DFT results

ScNiGa (C2/m) by r²SCAN => volume 15.7 Å³ per atom
Ca2Rh (Fm-3m) by r²SCAN => volume 27.1 Å³ per atom
Zr5Al4 (P63/mcm) by r²SCAN => volume 19.9 Å³ per atom
SnNbO4 (Cm) by HSE06 => volume 13.1 Å³ per atom
Ba3AuIn (Pnma) by r²SCAN => volume 40.8 Å³ per atom
Ta2CoSi2 (C2/m) by LDA => volume 13.5 Å³ per atom
Li2Pd5Si (Cmcm) by r²SCAN => volume 14.0 Å³ per atom
Ba7CaNb4V4O24 (P1) by HSE06 => volume 13.0 Å³ per atom
ordered InAs0.5P0.5 (P-4m2) by r²SCAN => volume 27.1 Å³ per atom
CdAlAsS (R3m) by r2SCAN+rVV10 => volume 23.6 Å³ per atom
ScPdSn (P-62c) by r2SCAN+rVV10 => volume 19.2 Å³ per atom
CaPd2Si (Pnma) by r²SCAN => volume 17.6 Å³ per atom
BaLa2Te3 (P-3m1) by r2SCAN+rVV10 => volume 36.4 Å³ per atom
Zr2Pd3Cu (P4mm) by r²SCAN => volume 16.8 Å³ per atom
pyrochlore calcium pyroantimonate by r2SCAN+rVV10 => volume 12.5 Å³ per atom [expt.: volume 12.27 Å³/atom (diffraction)]
CdZn15Be16Te32 (I-4m2) by HSEsol => volume 25.0 Å³ per atom
Rb4SiTe4 (P42/nmc) by r2SCAN+rVV10 => volume 42.4 Å³ per atom
BaGa2B2O7 (Cmcm) by HSE06 => volume 12.5 Å³ per atom [expt.: volume 12.36 Å³/atom (diffraction)]
Zr3WN6 (Iba2) by r2SCANh => volume 12.6 Å³ per atom
BaPb3Te4 (R-3m) by r2SCAN+rVV10 => volume 36.4 Å³ per atom
Ta8Pd40Au16N (P4mm), without spin polarization by r²SCAN => volume 15.7 Å³ per atom
beryllium arsenide (Be3As2) (P42/nmc), without spin polarization by r2SCAN+rVV10 => volume 14.7 Å³ per atom
CdIn2GeAs4 (I-42m) by HSE06+D3 => volume 25.8 Å³ per atom
Zr3NbC2N2 (R-3m) by r²SCAN => volume 12.2 Å³ per atom